Calculations on the (210) surface of NbRu2Be in Fm-3m with r2SCAN yield a work function of 4.0 eV.
With r2SCAN, we obtain for AlCdLa3S7 in P63, No. 173 a shear modulus of elasticity of 28 GPa and a Young's modulus of 72 GPa.
With r2SCAN, we obtain for ZnPd6Nb(112) surface in P4/mmm, No. 123 (remark: on (112), next to Nb and Pd) a r²SCAN co-adsorption energy of adjacent H2S fragments of -2.33 eV.
With HSE06, we obtain for Sc2Ra3O6 in I4/mmm, No. 139 a theoretical smallest valence-to-conduction band separation at the same k-point of 3.26 eV and a theoretical energy gap including spin-orbit interaction of 3.27 eV.
Experimentally, HfN (Fm-3m) has a density of 13.94 g/cm³ (fcc). Calculations on rock-salt HfN in Fm-3m with PBEsol yield a crystal density of 14.02 g/cm3, a decomposition energy ΔE_d (compound minus competing phases) of 19 meV/atom and a density of states at the Fermi level of 0.30 per eV per atom.
With r2SCANh, we obtain for Sn24TiGe7O40 in P1, No. 1 a cell volume per atom of 16 Å^3/atom.
Calculations on Ga2Ta3N(110) surface in P4132, No. 213 with PBEsol yield a surface energy σ of 2.0 J m-2.
Measurements on ZnMoO4 (P2/c) find an optical gap of 3.17 eV (at an unstated temperature, by optical absorption, on a powder of microcrystals). With HSE06, we obtain for beta-zinc molybdate a theoretical band gap of 3.8 eV.
With r2SCAN, we obtain for Ta2S3(10-1) surface in P21/m, No. 11 a work function of 4.6 eV.
Calculations on Hf4AgN3 in R-3m, No. 166 with r2SCAN yield a bulk modulus B of 198 GPa.
Calculations on TaHf4ScGe4 in P4/m, No. 83 with PBEsol yield a bulk modulus B of 143 GPa.
Calculations on AuLuO2(01-12) surface in R-3m, No. 166 with r2SCAN yield an adsorption energy of H2O at a cation site of -1.05 eV, an adsorption energy of NH3 at a cation site of -1.09 eV and a H2O adsorption energy minus NH3 adsorption energy on a metal/metalloid cation of 0.04 eV.
With r2SCAN, we obtain for In3AuMg6 in P4/mmm, No. 123 a cell volume per atom of 22 Å^3/atom.
Calculations on TiYP(001) surface in P4/nmm, No. 129 with r2SCAN+rVV10 yield a work function of 2.9 eV.
Calculations on Hf4B3C2(010) surface in Cmcm, No. 63 with r2SCAN+rVV10 yield a surface energy σ of 2.4 J m-2.
Calculations on Cu4Ge in I4/m, No. 87 with OFR2 yield a magnetic moment per atom of 0.0 Bohr magnetons per atom.